Task: estimate the PET-OMAD-S (machine-learned potential) result for Ba2Sr3Pd (Immm).
Answer: volume 47.4 Å³/atom

Q: What does PET-OMat-S (machine-learned potential) give for Zn6TiO8 (Fm-3m) (uniaxial strain ∥ [111]: +1.5%)?
A: The volume is 10.9 Å³/atom.

Task: estimate the PET-OMat-S (machine-learned potential) result for KYTe2 (R3m).
Answer: volume 36.4 Å³/atom

Q: What does DFT-PBEsol give for K3NbS4 (I-43m)?
A: The volume is 28.2 Å³/atom.

Task: estimate the hybrid DFT (HSE06) result for CsCl-type iron monosilicide (under biaxial strain of +1% in the (001) plane).
Answer: volume 10.1 Å³/atom

Q: What does DFT (r2SCAN) give for BeHgZn2S4 (R3m)?
A: The volume is 19.7 Å³/atom.

Task: estimate the PET-OMat-S (machine-learned potential) result for Ba2CaTe3 (P-3m1).
Answer: volume 40.4 Å³/atom

Task: estimate the revTPSS result for Al5P2AsBi2 (I-4m2).
Answer: volume 25.1 Å³/atom

Task: estimate the rVV10 result for AsP5 (Cm).
Answer: volume 21.4 Å³/atom

Q: What does DFT-PBEsol give for BaMgS2O8 (R-3) (+1.2% biaxial strain in the (10-10) plane)?
A: The volume is 12.8 Å³/atom.

Q: What does rVV10 give for Au2Zn (Cmc2_1)?
A: The volume is 18.0 Å³/atom.

Task: estimate the DFT (r2SCAN) result for Hg4Se3S (Amm2).
Answer: volume 30.1 Å³/atom

Q: What does PET-MAD-S 1.6 (machine-learned potential) give for HfTeCl2 (R3m)?
A: The volume is 22.8 Å³/atom.

Task: estimate the SevenNet-0 (machine-learned potential) result for Sc2Ga2InN5 (Immm).
Answer: volume 11.2 Å³/atom

Task: estimate the r2SCAN+rVV10 result for HfSnS2Se2 (Pm).
Answer: volume 24.6 Å³/atom

Task: estimate the DFT (r2SCAN) result for double perovskite K2LiAlH6 (under biaxial strain of +1.6% in the (001) plane).
Answer: volume 12.0 Å³/atom

Q: What does PET-OMat-S (machine-learned potential) give for PdPtNi8 (P4/m)?
A: The volume is 11.8 Å³/atom.

Task: estimate the DFT-PBEsol result for Y4RuZn3 (P4/mmm).
Answer: volume 21.1 Å³/atom

Q: What does DFT-PBEsol give for In4AlPAs4 (R3m) (uniaxial strain ∥ [11-20]: -2%)?
A: The volume is 26.2 Å³/atom.

Task: estimate the PET-OMAD-S (machine-learned potential) result for Ca2YSe3 (C2/m).
Answer: volume 24.2 Å³/atom

Q: What does DFT (r2SCAN) give for tetragonal iron disilicide (uniaxial strain ∥ [001]: +1%)?
A: The volume is 12.3 Å³/atom.
Measurements on unstrained FeSi2 (P4/mmm) find a volume of 12.47 Å³/atom (diffraction).

Task: estimate the DFT-PBEsol result for AgBr3 (R-3m).
Answer: volume 30.1 Å³/atom

Q: What does DFT (r2SCAN) give for Nb3Fe3Ni3In2Ga (Imm2)?
A: The volume is 14.2 Å³/atom.

Q: What does hybrid DFT (HSE06) give for TaNbMoSi6 (P2)?
A: The volume is 14.0 Å³/atom.

Task: estimate the DFT (LDA) result for KRbH2F4 (I422).
Answer: volume 13.2 Å³/atom

Task: estimate the hybrid DFT (HSE06) result for Co4Al3Ge (P4/mmm) (remark: doubtful).
Answer: volume 11.5 Å³/atom

Task: estimate the PET-OMat-S (machine-learned potential) result for AlBP2 (Pmn2_1) (uniaxial strain ∥ [100]: +1.5%).
Answer: volume 16.1 Å³/atom

Task: estimate the r2SCAN+D3(BJ) result for GeBiTe3 (R-3).
Answer: volume 33.9 Å³/atom

Q: What does hybrid DFT (HSE06) give for CaAs2 (P2_1/m)?
A: The volume is 23.1 Å³/atom.

Task: estimate the DFT (LDA) result for GaAlSb2S6 (R3m).
Answer: volume 20.3 Å³/atom

Task: estimate the PET-OMAD-S (machine-learned potential) result for GeSiC2 (P-4m2) (under 8 GPa).
Answer: volume 10.7 Å³/atom

Q: What does optB88-vdW give for AgZnInS3 (Cm)?
A: The volume is 23.8 Å³/atom.